Computed values

Crystal, Space group, Case, Functional, Remark, Result, observed
HfMoN2, P-6m2, -, PET-OMat-S (machine-learned potential), -, ΔE_f -0.89 eV atom⁻¹, -
WMoS2Se2, P3m1, -, GFN1-xTB (tight binding), doubtful: the gap is so narrow that the bands may be crossed or inverted, calculated E_gap 0.12 eV, "WMoS2Se2 (alloy, P63/mmc): optical gap 1.74 eV (nanostructure, UV-Vis absorbance)"
PdTe2, No. 205, -, PET-MAD-S 1.6 (machine-learned potential), without LO-TO splitting, highest optical phonon frequency at Γ 137 cm-1, -
TaHfCSi, No. 160, -, PET-OMat-S (machine-learned potential), without LO-TO splitting, highest optical phonon frequency at Γ 627 cm-1, -
PVO4, Cmmm, -, rVV10, -, electronic DOS in a window of about ±0.4 eV centered on the Fermi energy 0.312 states/eV per atom; maximum atom-resolved spin moment 1.361 Bohr magnetons, "PVO4 (Cmcm): ordered moment 0.8 μB (for V, 2 K, neutron powder diffraction)"
InLuN2, No. 123, -, r2SCAN, -, cell volume per atom 13.2 Å3/atom, -
Y2Se3, No. 166, fixed La2Se3 cell, LDA, -, elastic stiffness coefficient c11 51.27 GPa; elastic stiffness coefficient c12 5.99 GPa; elastic stiffness coefficient c13 -4.04 GPa; elastic stiffness coefficient c33 -0.83 GPa; elastic stiffness coefficient c44 3.25 GPa, -
GeTiCSn, No. 25, -, PET-OMat-S (machine-learned potential), -, lowest q = 0 optical phonon frequency ν_opt (minus sign if imaginary) 47.96 cm-1, -
AlAuSbCl, No. 160, under 1.5 GPa, PBE, doubtful, lattice parameter c 20.35 angstrom, -
Cr6Sr2BaO12, No. 174, -, r2SCAN, -, maximum atom-resolved spin moment 2.930 Bohr magnetons, -
ScRh6C2Se2, Pm, +1% biaxial strain in the (010) plane, PET-MAD-S 1.6 (machine-learned potential), -, strain energy per atom 1.253 meV atom⁻¹; average in-plane stress (tensile positive) 1.375 GPa, -
SiGe, Cm, -, PBEsol, -, calculated minimum direct band gap 0.678 eV, -
GaIn2ScO6, No. 146, +2% axial strain in the [1-100] direction, LDA, doubtful, hole effective mass m_h* harmonically averaged over directions 1.950 m_e, -
PdNi, No. 187, -, r2SCAN, -, net magnetic moment μ 0.55 μB per atom, -
Zn3S2Se, P3m1, -4.5% biaxial strain in the (0001) plane, PBEsol, -, calculated minimum direct band gap 1.305 eV, -
NiTiZr2Si4, No. 6, -3% axial strain in the [010] direction, PBE, -, cell length a 5.237 angstrom; lattice constant b 3.645 angstrom; lattice parameter c 6.528 angstrom; crystallographic density D_x 5.378 g/cm3; mean nearest-neighbour distance 2.492 angstrom; minimum distance from Zr to its nearest neighbors 2.675 angstrom, -
Nb2CN, No. 123, -, SevenNet-l3i5 (machine-learned potential), -, cell volume per atom 11.3 Å3/atom, -
SnTiBa2O6, No. 123, (001) in-plane biaxial strain of -1%, PBE, -, cell length a 5.736 angstrom; lattice parameter c 4.150 angstrom; crystallographic density D_x 6.534 g/cm3; mean nearest-neighbour distance 2.182 angstrom; minimum distance from O to its nearest neighbors 1.972 angstrom; longest center-to-vertex distance in the O coordination polyhedron 2.084 angstrom, -
FeRhC, Pnma, -, PBE, -, cell length a 5.300 angstrom; lattice constant b 3.835 angstrom; lattice parameter c 5.971 angstrom, -
AlN, F-43m, -, MACE-MPA-0+D3(BJ) (machine-learned potential), -, "theoretical Vickers hardness (H_v, empirical model) 17.87 GPa; longitudinal acoustic velocity (polycrystalline average) 10.66 km/s; S-wave velocity of the polycrystalline material 6.043 km/s; θ_D from the mean sound velocity 913.5 K", "AlN (P63mc): longitudinal speed of sound 10.45 km/s (ceramic, sintered, 1-2% porosity, typical value), transverse speed of sound 6280 m/s (ceramic); AlN (hexagonal, P63mc): Vickers hardness 1225 kgf/mm²; AlN (wurtzite, P63mc): Debye temperature 1150 K"
Pd, -, (001) in-plane biaxial strain of -1%, PW91, -, electronic DOS in a window of about ±0.2 eV centered on the Fermi energy 2.193 states/eV per atom; Fermi-surface average of v_F 2.751 10⁵ m/s; strain energy per atom 1.131 meV atom⁻¹; average in-plane stress (tensile positive) -1.237 GPa, -
AlYS3, No. 155, -, PBEsol, doubtful, hole effective mass m_h* harmonically averaged over directions 0.685 m_e, -
Sn2FeTlO6, No. 99, -, PBE+U, -, net magnetic moment μ 0.00 μB per atom, -
Al10MoW, No. 149, -, PET-OMat-S (machine-learned potential), -, lowest q = 0 optical phonon frequency ν_opt (minus sign if imaginary) 132.7 cm-1, -
B2NP, C2/m, -, LDA, -, calculated minimum direct band gap 0.955 eV, -
Al3SbAs2, No. 156, "[11-20], [1-100] shear strain component = +6.75%", PBE, -, lowest q = 0 optical phonon frequency ν_opt (minus sign if imaginary) 50.89 cm-1, -
WSSe, -, sheet, HSEsol, -, calculated E_gap 2.40 eV, -
AlCuAu2, No. 187, under 4 GPa, r2SCAN, doubtful, electronic DOS in a window of about ±0.2 eV centered on the Fermi energy 0.206 states/eV per atom, -
Cd3ZnBe2S6, No. 1, -, PBEsol, -, cell volume per atom 19.7 Å3/atom, -
Bi2Sn6AuAg, No. 5, -, PBEsol, -, ΔE_f -0.04 eV atom⁻¹, -
LiCl, No. 186, -, PBE, -, cell volume per atom 20.9 Å3/atom, LiCl (Fm-3m): volume 17.00 Å³/atom (diffraction)
moschelite (HgI), I4/mmm, +1.5% uniaxial strain along [100], LDA, -, electron effective mass m* 0.15 m_e, -